[HSE06] body-centered cubic Ba, -3% biaxial strain parallel to (001): volume = 65.7 Å³ per atom [measured: unstrained Ba (Im-3m): volume = 62.50 Å³/atom (5 K, diffraction)]
[PET-MAD-S 1.6 (machine-learned potential)] cubic MgTi2O4, +2% uniaxial strain parallel to [001]: volume = 10.8 Å³ per atom
[PET-OMat-S (machine-learned potential)] BaHfN2 in P4/nmm, #129: volume = 18.2 Å³ per atom
[PBEsol] TaNb5N6 in P-6: volume = 11.2 Å³ per atom
[rev-vdW-DF2] Na2AgAsTe4 in I-4, #82: volume = 32.0 Å³ per atom
[rMS-RPBEl] InB3P2As2 in P3m1, #156: volume = 16.5 Å³ per atom
[r2SCAN-L] PdAu2In in P4/mmm: volume = 17.9 Å³ per atom
[LDA] ordered Mg0.5Hg0.25Zn0.25Te in Pmm2, #25: volume = 31.1 Å³ per atom
[PBEsol] Ba2CaSnSe4 in P2/m, #10: volume = 30.4 Å³ per atom
[HSE12s] Fe2Ni2Ga in R-3m, #166 (remark: doubtful): volume = 12.5 Å³ per atom
[vdW-DF3-opt2] Ba2TeH2 in P-3m1, #164, pressurized to 8 GPa: volume = 24.4 Å³ per atom
[r²SCAN] Fr3Cs3H2F4 in C2/m, #12: volume = 29.7 Å³ per atom
[r²SCAN] ordered Hf0.5Ti0.5In0.5Al0.5 in P4mm, #99: volume = 18.7 Å³ per atom
[HSE06] LaBi2O4Br in P4/mmm, #123: volume = 18.5 Å³ per atom
[MS1] LiH in R3m: volume = 7.9 Å³ per atom [measured: LiH (Fm-3m): volume = 8.45 Å³/atom (diffraction)]
[HSE03+SOC] Cu2HgBr2I2 in P1: volume = 31.8 Å³ per atom
[HSE06] KAcPH in P4/nmm, #129: volume = 23.1 Å³ per atom
[WC] CaCu5-type SrPt5, +2.4% biaxial strain parallel to (10-10): volume = 18.9 Å³ per atom [measured: unstrained SrPt5 (P6/mmm): volume = 18.35 Å³/atom (diffraction)]
[HSE06] ordered In0.25Ga0.75Sb in R3m, #160: volume = 30.4 Å³ per atom
[r²SCAN] Mo2RuNi in Pmmm, #47: volume = 13.8 Å³ per atom
[HSE06] HfAuAl in Amm2: volume = 18.1 Å³ per atom
[r2SCAN+rVV10] NaIn2I3 in Immm, #71: volume = 38.4 Å³ per atom
[r2SCAN+rVV10] Ga3B4P7 in I-4m2, #119, pressurized to 1.5 GPa: volume = 14.8 Å³ per atom
[r²SCAN] BaMgPdCd in Cm: volume = 28.5 Å³ per atom
[PBEsol] NaBa4AuC2O10 in I-42m, #121, pressurized to 12 GPa: volume = 13.1 Å³ per atom
[PET-OMat-S+D3(BJ) (machine-learned potential)] LiCuS in Cmcm: volume = 13.7 Å³ per atom
[HSE06] Sc3S4 in I4/mmm, -1.6% biaxial strain in the (100) plane: volume = 19.0 Å³ per atom
[PBEsol] Mg2Mn2Ti in I4/mmm, #139 (remark: doubtful): volume = 15.7 Å³ per atom
[r²SCAN] CrMo2Ru6Si3 in Immm, #71 (remark: doubtful: it relaxed to a cell whose proportions differ from the given one's by over 8%): volume = 13.4 Å³ per atom
[PET-OMat-S (machine-learned potential)] Ta2MoO8 in Cmm2, #35: volume = 14.1 Å³ per atom
[AM05] Mo2Al3 in P4/m, #83: volume = 14.9 Å³ per atom
[AM05] LaGaSe2 in P2_1, #4: volume = 24.5 Å³ per atom